Formula, Space group, System, Method, Remark, Result
Sr16Co7PdMo8O48, P-1, -, r2SCAN+U, -, max. atomic moment 2.61 Bohr magnetons; saturation magnetisation μ_0M_s 0.03 T; energy change from FM to the most stable non-FM ordering -9 meV per magnetic atom
RhTaO4, P2, -, r²SCAN, -, calculated density 8.73 g/cm^3; energy above the convex hull of competing phases 37 meV per atom; cohesive energy per atom 6.26 eV/atom
(112) AgZnInSe3 surface, Cm, -, r2SCAN+rVV10, -, surface energy γ 0.49 J/m^2
ErTa7O19, P-6c2, -, DD-r2SCANH, 4f levels left out, Eg^dir − Eg (DD-r2SCANH) 0.02 eV
Li4MgO3, R-3m, -, r²SCAN, -, self-trapping energy EST of a hole 0.54 eV; hole polaron level depth (ε_pol − E_VBM) 1.66 eV
Ba8Sr8Ca7GdTaMo7O48, P1, -, r²SCAN, -, ΔHf -2.99 eV/atom
Ni5Zn3GaAs, Cm, (31-2) surface, r²SCAN, "on the second side of (31−2), nearest to Ni", activation barrier Ea for dissociative adsorption of H2(g) calculated with the r2SCAN functional 0.07 eV
(230) Be3WN4 surface, Pmn21, -, r²SCAN, -, surface energy γ 1.10 J/m^2
Sn5O8, P21/c, -, r2SCAN+rVV10, -, modulus of rigidity (G) 49 GPa; tensile modulus 117 GPa
Cu3CdO4, Pm-3n, -, r2SCAN+U, -, calculated density 7.13 g/cm^3; energy above the convex hull of competing phases 58 meV per atom
Pt2AgCd, R-3m, -, r2SCAN+rVV10, -, net spin moment 0.00 μ_B/atom
(10-14) NpHfC2 surface, R-3m, -, RPBE, -, RPBE ΔE_ads(*N) -0.95 eV
PrBr2Cl, P21/m, -, "the Hubbard-I limit (on PBEsol, with multiplets scaled to measurement)", -, f-ion oxidation state (Hubbard-I) 3; Hubbard-I charge-transfer energy ΔCT (filled bands → f shell) 4.0 eV
(10-10) LaNi2Al3 surface, P6/mmm, no spin, r²SCAN, -, surface energy γ 1.33 J/m^2
CsKCuPO4, P21/c, -, r²SCAN, -, calculated direct band gap 3.40 eV
HfTaCuGeSi2S, P4/nmm, -, r²SCAN, -, ΔHf -0.68 eV/atom
MgTcO4F, C2/c, -, "derived from HSE06, and from the study of self-trapping (r2SCAN+rVV10, with the carrier's self-interaction removed)", -, calculated energy gap minus the level depth of the self-trapped hole polaron 2.87 eV
Ho3Er3Ta4B20, P6/mmm, -, r2SCAN+rVV10, -, modulus of rigidity (G) 222 GPa; tensile modulus 504 GPa
RhTi3Se6, P-31m, (0001) surface, RPBE, -, RPBE ΔE_ads(*H) 0.06 eV
Na15CuSi16O16N16, P1, -, r²SCAN, -, modulus of rigidity (G) 67 GPa; tensile modulus 167 GPa
Ba24(BO3)8P7F, Cm, -, r²SCAN, -, net spin moment 0.00 μ_B/atom
AgAlF6, R-3, -, r²SCAN, -, calculated direct band gap 1.73 eV; calculated E_gap with SO coupling 1.34 eV
(105) Th2GeSe surface, I41/amd, -, r2SCAN+rVV10, -, surface energy γ 1.31 J/m^2
Zn8Hf12N9, P3, no spin, r²SCAN, -, calculated density 11.74 g/cm^3; cohesive energy per atom 5.71 eV/atom; electronic density of states at the Fermi level N(EF) 0.458 per eV per atom